Computed values

formula, symmetry, case, measured, method, remark, result
wolframite-type MoMnO4, No. 13, -, MoMnO4 (C2/m): volume 14.23 Å³/atom (diffraction), HSE06 hybrid DFT, -, volume per atom 11.4 Å^3/atom
Ni8Pd3As4, Fm-3m, interstitial C, -, r2SCAN meta-GGA, -, binding energy for single-C insertion -2.71 eV; partial atomic volume of a single added C atom 12.1 Å3; net cell magnetic moment change ΔM for one added C atom 0.00 μ_B
orthorhombic Cu16Cs16TeSe15, No. 42, -, -, HSEsol, -, formation energy -0.82 eV atom⁻¹
tetragonal PbZrY, No. 129, (001)-oriented surface, -, "BEEF-vdW, on RPBE's structures", -, BEEF-vdW hydrogen adsorption energy E_ads 0.14 eV
cubic CaLiAs, No. 216, -, -, HSE06 hybrid DFT, -, theoretical energy band gap 1.71 eV
tetragonal CdAg2SiTe4, No. 82, -, -, HSE06 hybrid DFT, -, theoretical energy band gap 1.47 eV
stillwellite-type BaBPO5, -, -, -, HSE06 hybrid DFT, -, total magnetic moment per atom 0.00 μ_B/atom
trigonal Sn2CuSb3, No. 164, -, -, r2SCAN+rVV10, -, formation energy 0.08 eV atom⁻¹
AgMgGaSe3, Cm, -, -, r2SCAN+rVV10, -, total magnetic moment per atom 0.00 μ_B/atom
orthorhombic ZnTm2BaO5, No. 62, -, -, "r2SCAN for the defects, against the other code's G0W0 band edges", -, p-type pinning energy E_pin(p) − E_VBM(G₀W₀) 0.93 eV; n-type dopability limit EC − EF (EC from one-shot GW) 1.78 eV
orthorhombic WSm2Ba3O9, No. 71, -, -, r2SCAN meta-GGA, 4f moments left out, total magnetic moment per atom 0.00 μ_B/atom
MgZnSn2As4, I-4, (103) surface, -, r2SCAN meta-GGA, -, γ_surf 0.73 J m⁻²
triclinic Ca7CdO16, No. 1, -, -, r2SCAN0, -, total magnetic moment per atom 0.00 μ_B/atom
cubic ordered Mg0.75Cd0.25S, No. 215, -, -, "a hybrid's calculation of manganese's light (HSE06 ΔSCF on r2SCAN+U's structure, scaled to measurement)", -, Eem(Mn²⁺) 2.201 eV
orthorhombic TlSc4S2, No. 63, -, -, r2SCAN meta-GGA, -, total magnetic moment per atom 0.00 μ_B/atom
Sc2Se2S, Fddd, -, -, G0W0 with spin-orbit coupling, -, theoretical energy band gap 1.92 eV